NiAu (R-3m) (on the lattice of PtAu) was studied in PBEsol+DMFT, where its theoretical band gap Eg equals 0.00 eV.
Within DFT-HSE06, Rh2CoSe2S2 (Imma) is found to have a theoretical band gap Eg of 0.00 eV.
RbKCu4Cl4I2 (Pm) was studied in DFT-HSE06, where its a equals 7.391 Å, its b-axis length equals 5.454 Å, its length of lattice vector c equals 9.046 Å, its theoretical density equals 3.793 g/cc, its average nearest-neighbor distance ⟨dNN⟩ equals 2.561 Å and its β (conventional cell) equals 111.6 °.
Within rSCAN, CH2As4 (P1) (remark: doubtful) is found to have a conduction-band effective mass of 0.35 m0.
Within DFT (LDA), Al2RhRu2Nb (P4mm) (remark: doubtful: it includes the strain energy of another functional's geometry) is found to have an E_f of -0.63 eV atom⁻¹.
Within DFT-r2SCAN, Ni2Pd3CoFe2 (R3m) is found to have a volume of 12.8 A^3/atom.
Within MACE-MPA-0 (machine-learned potential), Sn2Cr5V (P-4m2) is found to have an arithmetic mean of the Voigt and Reuss shear moduli of 32.30 GPa, a Young's modulus (Voigt–Reuss–Hill average) of 90.30 GPa, an elastic tensor component C11 of 239.6 GPa, an elastic tensor component C12 of 109.6 GPa, an elastic tensor component C13 of 112.5 GPa and an elastic tensor component C33 of 186.5 GPa.
Fe2Co4Si3Ge (Pmm2) was studied in DFT-PBEsol, where its volume equals 11.7 A^3/atom.
PtLi3NaO4 (Cm) (Cm order with 58% unlike pairs) was studied in DFT-r2SCAN, where its density of states within about 0.4 eV of the Fermi energy equals 0.686 states/eV per atom.
Within MS2, HBr (Fm-3m) (remark: doubtful: it includes the strain energy of another functional's geometry) is found to have an energy relative to the Cmc21 phase of 1226 meV atom⁻¹.
Within AM05, cubic SrSnO3 (Pm-3m) (+3% biaxial strain in the (111) plane, other dimensions held) is found to have a theoretical band gap Eg of 0.52 eV. In experiments on unstrained SrSnO3 (Pnma), the band gap is 3.9 eV (powder, 295 K, UV-Vis-NIR reflectance).
AlRh3Gd2 (R-3m) (at 5 GPa) was studied in DFT-r2SCAN, where its net magnetization equals 2.38 μB/atom.
PbNb5 (Cmmm) (+1% biaxial strain in the (010) plane) was studied in DFT-PBEsol, where its volume equals 18.6 A^3/atom.
Within DFT-r2SCAN, Pd2GeO6 (C2/m) is found to have a harmonic mean of the directional hole effective masses of 2.444 m0.
Within DD-PBE0, HfAgScS4 (Imma) is found to have a theoretical minimum direct band gap of 1.341 eV.
Within PET-MAD-S 1.6 (machine-learned potential), rutile stannic oxide (+0.8% uniaxial strain along [110]) is found to have a volume of 12.2 A^3/atom. Measurements on unstrained SnO2 (P42/mnm) find a volume of 11.92 Å³/atom (diffraction).